{"formula": "tetragonal Al4In2YGd", "sg": "#123", "case": "1 + 1 superlattice", "xc": "PBEsol", "density of states within about 0.4 eV of the Fermi level [states/eV per atom]": 0.422, "spin polarisation near the Fermi level [%]": -16.16, "shear modulus (Hill average) [GPa]": 55.83, "Young's modulus (Hill average) [GPa]": 133.2, "elastic constant C11 [GPa]": 143.0, "elastic constant C12 [GPa]": 42.20}
{"formula": "tetragonal NbTaZrN", "sg": "#99", "case": "1 + 1 superlattice", "xc": "AM05", "reflectance at 589 nm [%]": 58.03, "refractive index at 589 nm": 2.666, "extinction coefficient at 589 nm": 3.460, "refractive index at 193 nm": 1.576, "extinction coefficient at 193 nm": 2.329}
{"formula": "CdCN2", "sg": "R-3m", "xc": "r2SCAN", "onset of strong absorption (10 per μm) [eV]": 4.375, "reflectance at 589 nm [%]": 13.30, "refractive index at 589 nm": 2.148, "extinction coefficient at 589 nm": 0.000, "refractive index at 193 nm": 1.927, "extinction coefficient at 193 nm": 1.215}
{"formula": "monoclinic SrBaO8", "sg": "#10", "case": "1 + 1 superlattice", "xc": "SCAN+rVV10", "remark": "doubtful: it includes the strain energy of another functional's geometry", "energy of formation [eV per atom]": -1.06}
{"formula": "tetragonal Sc2SeSF2", "sg": "#99", "case": "1 + 1 superlattice", "xc": "LDA", "hole mass (harmonic mean over directions) [m_e]": 0.479}
{"formula": "PdNi2", "sg": "P-3m1", "xc": "MGGAC", "density of states within about 0.4 eV of the Fermi level [states/eV per atom]": 0.976, "spin polarisation near the Fermi level [%]": -68.89, "largest spin moment on one atom [μB]": 0.850}
{"formula": "orthorhombic InAgAu2", "sg": "#59", "xc": "r2SCAN", "density of states within about 0.4 eV of the Fermi level [states/eV per atom]": 0.295}
{"formula": "orthorhombic SnAlAu", "sg": "#59", "case": "2 + 2 superlattice", "xc": "HSE06", "theoretical band gap [eV]": 0.00}
{"formula": "tetragonal NiCoPt4", "sg": "#129", "case": "2 + 2 superlattice", "xc": "EAM (force field)", "bulk modulus [GPa]": 244}
{"formula": "Sr3Ca3SeTeS4", "sg": "C2", "case": "2 + 2 superlattice", "xc": "PET-OMat-S (machine-learned potential)", "volume [Å³ per atom]": 27.7}
{"formula": "3R-AlCuO2", "xc": "r2SCAN", "onset of strong absorption (10 per μm) [eV]": 2.916, "reflectance at 589 nm [%]": 18.19, "refractive index at 589 nm": 2.487, "extinction coefficient at 589 nm": 0.000, "refractive index at 193 nm": 1.558, "extinction coefficient at 193 nm": 0.700}
{"formula": "tetragonal ScYN2", "sg": "#123", "case": "1 + 1 superlattice", "xc": "PET-OMat-S (machine-learned potential)", "energy of formation [eV per atom]": -1.80}
{"formula": "InNbO4", "sg": "Cmcm", "measured": "InNbO4 (P2/c): volume 11.96 Å³/atom (diffraction)", "xc": "PBEsol", "volume [Å³ per atom]": 14.7}
{"formula": "orthorhombic GaAlAg2Pd4", "sg": "#47", "case": "1 + 1 superlattice", "xc": "PBEsol", "theoretical band gap [eV]": 0.00}
{"formula": "tetragonal Cu2Zr8AsP", "sg": "#83", "case": "2 + 2 superlattice", "xc": "PET-OMat-S (machine-learned potential)", "volume [Å³ per atom]": 19.2}
{"formula": "LaScAl2O6", "sg": "P4/mmm", "case": "1 + 1 superlattice", "xc": "GW (G0W0@PBE)", "theoretical band gap [eV]": 3.71}
{"formula": "monoclinic Nb2Se3", "sg": "#11", "xc": "PET-MAD-S 1.6 (machine-learned potential)", "energy of formation [eV per atom]": -1.00}
{"formula": "trigonal MnSeS", "sg": "#156", "case": "1 + 1 superlattice", "xc": "r2SCAN+rVV10", "energy of formation [eV per atom]": -0.77}
{"formula": "LaGaSe2", "sg": "Pmn21", "xc": "MS-PBEl", "hole mass (harmonic mean over directions) [m_e]": 0.364, "median energy of the optical transitions [eV]": 3.913}
{"formula": "orthorhombic SnPt5", "sg": "#65", "xc": "r2SCAN", "lattice constant a [Å]": 4.014, "lattice constant b [Å]": 11.95, "lattice constant c [Å]": 3.989, "density [g/cm³]": 18.99, "mean distance to the nearest neighbour [Å]": 2.802, "mean distance from Sn to its 12 nearest neighbours [Å]": 2.824}
{"formula": "orthorhombic Ni3Co3Ir4", "sg": "#59", "case": "2 + 2 superlattice", "xc": "r2SCAN", "density of states within about 0.4 eV of the Fermi level [states/eV per atom]": 1.130, "spin polarisation near the Fermi level [%]": -15.51, "largest spin moment on one atom [μB]": 1.962}
{"formula": "tetragonal AlFe3Si2", "sg": "#123", "xc": "PBEsol", "volume [Å³ per atom]": 10.7}
{"formula": "InSb2Te4", "case": "2D form", "xc": "HSE06+D3(BJ)", "remark": "doubtful: it includes the strain energy of another functional's geometry", "energy of formation [eV per atom]": -0.06}
{"formula": "monoclinic In2Zn2As2SeS", "sg": "#6", "case": "1 + 1 superlattice", "xc": "SevenNet-0 (machine-learned potential)", "bulk modulus [GPa]": 45}